Simulation summary

According to r2SCAN, AlSiCN [P3m1] (-0.8% uniaxial deformation along [11-20]) has a volume of 10.3 Å³/atom.
At the PBEsol level, brownmillerite Sr2In2O5 (+1.6% uniaxial deformation along [100]) shows a volume of 15.5 Å³/atom. Measurements on unstrained Sr2In2O5 (Ima2) find a volume of 15.46 Å³/atom (diffraction).
According to TM, HgMg3Te2Se2 [Amm2] has a volume of 29.9 Å³/atom.
According to LDA, Sn3Pb3Si4Ge2 [Cm] has a volume of 27.0 Å³/atom.
At the HISS+SOC level, LaThN2I [P2_1/m] (at 2 gigapascals) shows a volume of 24.9 Å³/atom.
According to HSEsol, MgTiCuIn [P4mm] has a volume of 17.2 Å³/atom.
At the PBEsol level, ScZn3AlO6 [R3m] shows a volume of 11.1 Å³/atom.
According to rVV10, C4Te6 [P21/c] has a volume of 27.5 Å³/atom.
At the LDA level, zinc-blende InSb [F-43m] shows a volume of 33.7 Å³/atom. When InSb (F-43m) is measured, the volume is 33.98 Å³/atom (diffraction).
According to r2SCAN+SOC, Pt2InF8 [C2/m] ((010)-plane biaxial strain: +3%) has a volume of 16.1 Å³/atom.
According to HSE12s, SrZn2GaSi [I4mm] (+1.6% uniaxial deformation along [100]) has a volume of 20.3 Å³/atom.
At the vdW-DF3-opt2 level, magnesium sulphide [F-43m] shows a volume of 22.7 Å³/atom. Experimentally, MgS (Fm-3m) has a volume of 17.61 Å³/atom (diffraction).
At the HSE06 level, Al3Zn2Sn [P4/mmm] shows a volume of 18.2 Å³/atom.
At the PBEsol+D3(BJ) level, GeP [R-3m] shows a volume of 20.1 Å³/atom. As measured, GeP (C2/m) has a volume of 20.75 Å³/atom (90 K, diffraction).
According to MS-PBEl, ZrNiAs [P6_3/mmc] has a volume of 15.9 Å³/atom.
According to LDA, Ti6O [P-31m] has a volume of 14.4 Å³/atom. In the lab, it shows a volume of 15.43 Å³/atom (diffraction).